HSE06 run on NbSiSb (space group P4/nmm, no. 129) finished: density of states within about 0.2 eV of the Fermi level = 0.131 states/eV per atom
HSE06 run on Rh5Ni (space group P4/mmm, no. 123), +1% uniaxial deformation along [001] (remark: without LO-TO splitting) finished: highest zone-center phonon frequency = 269 cm-1
HSE06 run on Pt5Au (space group P4/mmm, no. 123), -1.2% (001) biaxial strain finished: density of states within about 0.2 eV of the Fermi level = 1.032 states/eV per atom, mean in-plane stress, positive in tension = -1.944 GPa
PET-MAD-S 1.6 (machine-learned potential) run on Zr4TaAl (space group Amm2, no. 38) finished: bulk modulus = 97 GPa
PET-MAD-S 1.6 (machine-learned potential) run on TiZr2Al (space group I4/mmm, no. 139) finished: volume = 19.7 Å³/atom
r2SCAN run on kesterite Ag2ZnSiS4 finished: density = 4.371 g/cm³, mean distance to the nearest neighbour = 2.268 Å, lattice constant a = 5.706 Å, lattice constant c = 10.21 Å, mean distance from the Ag site to its 4 nearest neighbours = 2.562 Å; vs experiment: Ag2ZnSiS4 (monoclinic, Pc): density 4.366 g/cm³ (calculated from X-ray cell)
PET-OMat-S (machine-learned potential) run on Cu2ZnSnS4 (space group I-4, no. 82), -1.2% (001) biaxial strain finished: mean lattice thermal conductivity at 300 K = 8.600 W/(m K), lattice thermal conductivity across the c axis at 300 K = 8.539 W/(m K), lattice thermal conductivity along the c axis at 300 K = 8.721 W/(m K), mean lattice thermal conductivity at 300 K with a single isotope of each element = 8.701 W/(m K); vs experiment: unstrained Cu2ZnSnS4 (I-4): thermal conductivity 5.1 W/(m K) (single crystal, 295 K, 3-omega method), thermal conductivity 4.72 W/(m K) (300 K)
MACE-MPA-0 (machine-learned potential) run on Ga4NP2As (space group Cm, no. 8) finished: volume = 18.9 Å³/atom
r2SCAN run on Sr2Li2HfSe5 (space group C2/m), -1% biaxial strain in the (001) plane finished: volume = 24.2 Å³/atom
GFN1-xTB (tight binding) run on In5N4P (space group R3m) finished: elastic constant C44 = 22.49 GPa, Poisson's ratio (Hill average) = 0.338, Vickers hardness (empirical estimate) = 3.841 GPa, longitudinal speed of sound in a polycrystal = 4.254 km/s, transverse speed of sound in a polycrystal = 2.103 km/s, elastic Debye temperature = 263.0 K
r²SCAN+D3(BJ)+SOC run on Zr6ZnSn (space group Pm-3, no. 200) finished: volume = 21.2 Å³/atom
PBEsol run on Hf4PtPd (space group P4/mmm), +2.4% uniaxial strain along [001], other dimensions held finished: lowest optical phonon at the zone centre (negative if imaginary) = 59.22 cm⁻¹